hcp Os; DFT-PBEsol; Debye temperature ΘD from the average sound velocity: 480.7 K; vs measured: Debye temperature 500.15 K
antiperovskite MgCNi₃, under biaxial strain of -2% in the (001) plane; MACE-MPA-0 (machine-learned potential); strain energy Es: 10.10 meV atom⁻¹; average in-plane stress (tensile positive): -7.492 GPa
BaS in Fm-3m, using the SrS cell parameters; MACE-MPA-0+D3(BJ) (machine-learned potential); compression modulus: 87 GPa; vs measured: unstrained BaS (6-coordinated): bulk modulus 55.1 GPa
zinc-blende CdS in F-43m, at 2 GPa; DFT-PBEsol; volume: 24 Å³/atom; vs measured: CdS (F-43m) at ambient pressure: volume 24.81 Å³/atom (diffraction)
PbZnSe2 in P-4m2; DFT-PBEsol (remark: doubtful); static εr: 14
hcp Zn in P6₃/mmc; DFT-PBE; average DOS within approximately ±0.2 eV of the Fermi level: 0.195 states/eV per atom; average Fermi velocity: 14.63 10⁵ m/s
ScIn₂AlN₄ in Cmmm; DFT-PBEsol (remark: doubtful); hole conductivity effective mass (directional harmonic mean): 0.591 mₑ
NaTl-type LiZn in Fd-3m; DFT-PBEsol; volume: 14 Å³/atom; vs measured: volume 15.14 Å³/atom (diffraction)
MgSe in Cmc2₁; PET-OMAD-S (machine-learned potential); volume: 26 Å³/atom
NaPb₃ in Pm-3m; DFT-r2SCAN; average DOS within approximately ±0.2 eV of the Fermi level: 0.482 states/eV per atom
RuAgPt₂ in P3m1; DFT-PBE; ΔEf: 0.2 eV/atom
cubic ZnTe, under biaxial strain of -1% in the (110) plane; PBEsol+D3(BJ); calculated lowest direct band-gap energy E_dir: 1.444 eV; vs measured: unstrained ZnTe (F-43m): band gap 2.28 eV (298 K)
MgZn₂O₃ in P3m1, uniaxial [0001] strain of +1.5%, laterally clamped; PBE0; calculated lowest direct band-gap energy E_dir: 3.634 eV; vs measured: MgZn2O3 (alloy, P63mc): band gap 3.99 eV (film, optical transmission)
defect chalcopyrite CdAl2Se4 in I-4; PET-OMat-S (machine-learned potential); volume: 27 Å³/atom; vs measured: volume 25.20 Å³/atom (diffraction)
In₄P₃As in R3m; DFT-PBEsol; ΔEf: -0.2 eV/atom
Ti₃CdC in Pm-3m; PET-OMAD-S (machine-learned potential); compression modulus: 147 GPa
NbTi₃N₄ in P4/mmm; DFT-r2SCAN; ΔEf: -1.7 eV/atom
hexagonal ReB₂ in P6₃/mmc, pressure: 12 GPa; DFT-PBEsol; e-ph resistivity at 300 K (I ∥ ab): 10.62 μΩ-cm; phonon resistivity ρph parallel to c at T = 300 K: 2.467 μΩ-cm; EPC constant λ: 0.211; conduction-electron mean free path at 300 K: 20.16 nm
Al2PAs in P-4m2, +2% biaxial strain in the (001) plane, other dimensions held; DFT-PBE; electron effective mass m*: 0.30 mₑ
Li₃Cu in Pm-3m; DFT-PBE; compression modulus: 27 GPa
CdCS₃ in R-3c; DFT-r2SCAN; hole conductivity effective mass (directional harmonic mean): 0.941 mₑ
Al₄P₃Sb in R3m; PET-MAD-S 1.6 (machine-learned potential); volume: 23 Å³/atom
PdPtGe in I-4m2; PET-OMat-S (machine-learned potential); lowest zone-center optical phonon frequency (negative if imaginary): 113.5 1/cm
ScInN₂ in P3m1, under biaxial strain of +2.4% in the (0001) plane; DFT-PBEsol; unit-cell edge length a: 3.615 angstrom; lattice parameter c: 5.226 angstrom; density: 5.274 g/cm^3; average nearest-neighbor distance ⟨dNN⟩: 2.119 angstrom; shortest In–neighbor distance in the first coordination shell: 2.155 angstrom; distance from In to its farthest first-shell neighbor: 2.188 angstrom
antifluorite Li₂S in Fm-3m, under biaxial strain of +2.4% in the (111) plane; DFT-PBE; electron effective mass m*: 0.41 mₑ
half-Heusler HfPtGe in F-43m; DFT-PBE; hole conductivity effective mass (directional harmonic mean): 0.324 mₑ
HfZrCAs in P3m1; SevenNet-l3i5 (machine-learned potential) (remark: doubtful: it relaxed to a cell whose proportions differ from the given one's by over 8%; without LO-TO splitting); top zone-centre optical mode: 579 1/cm
AlBNP in P3m1, uniaxial strain ∥ [1-100]: -1.5%; DFT-HSE06; calculated lowest direct band-gap energy E_dir: 2.134 eV
Ga₂CS in P6₃/mmc; DFT-r2SCAN; lowest zone-center optical phonon frequency (negative if imaginary): -33.73 1/cm
β-Li₃N in P6₃/mmc, uniaxial strain ∥ [1-100]: +1.5%; HSE06@PBE; calculated lowest direct band-gap energy E_dir: 3.333 eV
zinc-blende GaP; DFT (LDA); electron effective mass m*: 0.30 mₑ; vs measured: electron mass 0.25 m_e (n-type, cyclotron mass, B along [100], pulsed-field cyclotron resonance)
zinc-blende GaAs, uniaxial strain ∥ [110]: +1.2%; DFT (LDA); volume: 22 Å³/atom; vs measured: unstrained GaAs (F-43m): volume 22.59 Å³/atom (diffraction)